| crystal | symmetry | functional | formation energy [eV per atom] | expt. |
|---|---|---|---|---|
| AgCuHgSnSe4 | I-4 | r2SCANh | -0.34 | - |
| tetragonal Pd5SnY | #123 | r2SCAN+rVV10 | -0.71 | - |
| rhombohedral MgSeTeZn | #160 | r2SCAN+rVV10 | -0.97 | - |
| rhombohedral Mn3O8Pt | #166 | r2SCAN+U+rVV10 | -1.47 | - |
| tetragonal GeScTi | #139 | r2SCAN | -0.78 | - |
| orthorhombic LuNi | #62 | r2SCAN | -0.45 | formation enthalpy -94.59 kJ/mol (powder, high-temperature direct synthesis calorimetry) |
| Sr3FeN3 | P63/m | r2SCAN | -0.81 | - |
| triclinic Cu8S12Sn3Ti | #1 | B3LYP | -0.57 | - |
| rhombohedral SSb2Te2 | #166 | r2SCAN+D4 | -0.19 | - |
| orthorhombic Ge2MnSe4 | #40 | r2SCAN | -0.34 | - |
| LuYO3 | P3m1 | r2SCAN | -3.80 | - |
| monoclinic AgTa2Te4 | #6 | r2SCAN | -0.34 | - |
| hexagonal LaNi6Si4 | #187 | r2SCAN | -0.61 | - |
| triclinic Cu8Li6Mo12O48Zn | #1 | r2SCAN | -1.86 | - |
| tetragonal Ba3Tl2 | #139 | rev-vdW-DF2 | -0.39 | - |
| monoclinic O5PSb | #15 | PBEsol | -1.82 | - |
| orthorhombic AlNaTe2 | #72 | r2SCAN | -0.83 | - |
| CaC2O4 | Pmna | r2SCAN | -1.96 | CaC2O4 (phase not stated): formation enthalpy -1360.6 kJ/mol (single crystal, 298 K) |
| KTl2CuO2 | Pnnm | optB88-vdW | -0.90 | - |
| rhombohedral FeN16Pt7 | #148 | r2SCAN | 0.35 | - |
| cubic Ir2MgSi | #225 | r2SCAN | -0.59 | - |
| monoclinic Ge2HoInO7 | #5 | HSE06 | -2.21 | - |
| monoclinic PtSnY2 | #11 | r2SCAN | -1.12 | - |
| monoclinic Mo9O26 | #13 | r2SCANh | -2.05 | Mo9O26 (phase not stated): formation enthalpy -6531 kJ/mol, or -1.934 eV/atom |